Simulation summary

ordered In₀.₇₅Al₀.₂₅P in Pmm2, neutral V_Al center, 32-atom cell, μi = μi(pure element)
functional: PBEsol
remark: doubtful: it includes the strain energy of another functional's geometry
formation energy: 5.06 eV

In₂Sb₄Se₆Te₃, two-dimensional crystal
functional: PBE
ionization potential: 5.19 eV

Co3NiSi8 in Pmmm, neutral Si vacancy (next to 3 Co, 1 Ni and 6 Si), 24-atom cell
functional: PBE
average outward breathing displacement of the defect's nearest neighbours: -0.016 Å
displacement d_max of the most displaced host atom: 0.135 Å

(112̄0)-oriented ordered Mg₀.₅Zn₀.₅O surface in P3m1, t_film = 6.6 Å
functional: PBE0@PBE
ionization potential: 7.69 eV

ordered Cs₀.₅Rb₀.₅H in P4/mmm
functional: PBEsol
cell volume per atom: 28.7 Å³/atom

ordered HfS₁.₅Se₀.₅ in Cm, two-dimensional crystal, 2-layer stack
functional: PBE0@PBE
ionization potential: 6.88 eV

FeNi in Pm3̄m
functional: WC
N(E) within ~0.4 eV of EF: 1.493 states/eV per atom
near-EF spin polarization: -77.03 %
maximum local spin moment: 2.670 Bohr magnetons
experiment: FeNi (alloy, Fm-3m): ordered moment = 2.6 μB (for Fe, neutron diffuse scattering)

ordered Ba₀.₇₅Sr₀.₂₅ in P6₃/mmc, neutral V_Ba center, supercell size: 24 atoms, chemical potential limit: Sr-rich
functional: PBE
remark: doubtful: it includes the strain energy of another functional's geometry
formation energy: 1.78 eV